DFT results

Calculations on orthorhombic Au3La4Ge [Pmm2] with DFT-r2SCAN yield a θD^el of 157.9 K. Calculations on tetragonal MgBaSbH [P4/nmm] with DFT-r2SCAN yield a θD^el of 249.2 K. Calculations on hexagonal LaSH [P-6m2] with DFT (LDA) yield a θD^el of 410.5 K. With PET-OMat-S (machine-learned potential), we obtain for tetragonal CuHfZr [I4mm] a θD^el of 275.1 K. With DFT-PBEsol, we obtain for orthorhombic Au7PtHf [Imm2] a θD^el of 150.1 K. With DFT-r2SCAN, we obtain for monoclinic YC2 [C2/m] a θD^el of 494.8 K. With DFT-PBEsol, we obtain for orthorhombic Pb2BaTe2Se [Immm] (on the lattice of SrPb2Te2Se) a θD^el of 173.6 K. Calculations on orthorhombic Sb4N6S [Pnnm] with DFT-HSE06 yield a θD^el of 263.3 K. With DFT-r2SCAN, we obtain for full-Heusler InFeCo2 a θD^el of 401.0 K. With DFT-r2SCAN, we obtain for cubic PtCoAs [F-43m] (on the lattice of CoNiAs) a θD^el of 243.7 K. With DFT-r2SCAN, we obtain for MnNi2Ga3 [P4/mmm] (on the lattice of MnNi2Al3) a θD^el of 353.9 K. With DFT-r2SCAN, we obtain for monoclinic ScLuNa2Te4 [P2/m] a θD^el of 216.5 K and a harmonic mean of the directional hole effective masses of 0.316 m0. Calculations on orthorhombic BiSc2Y2Se3 [Cmmm] with DFT-HSE06 yield a θD^el of 295.8 K. Calculations on Cd2CuC10N4O8H14Cl4 [P-1] with DFT-PBEsol yield a θD^el of 262.5 K. With DFT-PBEsol, we obtain for monoclinic ordered K0.5Rb2.5CuBr2 [C2/m] a θD^el of 133.2 K. Calculations on monoclinic AlAgCu4 [C2/m] with DFT-r2SCAN yield a θD^el of 310.1 K. Calculations on Ni2CuAl4 [C2/m] with DFT-PBEsol yield a θD^el of 449.9 K. With DFT-r2SCAN, we obtain for monoclinic ZnAu5Ag4 [P2/m] a θD^el of 164.4 K. With DFT-r2SCAN, we obtain for orthorhombic IrGe [Pnma] a θD^el of 297.2 K. In experiments on IrGe (Pnma), the Debye temperature is 158 K (orthorhombic MnP-type, ceramic, calorimetric, low-temperature specific heat fit below 6 K). Calculations on orthorhombic ordered MgP0.5Sb1.5 [Cmc21] with GAM yield a θD^el of 204.3 K. With PET-OMat-S (machine-learned potential), we obtain for Zr2VTe4 [P-1] a θD^el of 242.5 K. Calculations on orthorhombic Pb2SnRh6Ti3 [Immm] with DFT-PBEsol yield a θD^el of 332.2 K. Calculations on Ta4NbV3Fe4 [P2/m] with DFT-r2SCAN yield a θD^el of 363.4 K. Calculations on orthorhombic In6PAs5 [C222] with PET-MAD-S 1.6 (machine-learned potential) yield a θD^el of 234.0 K.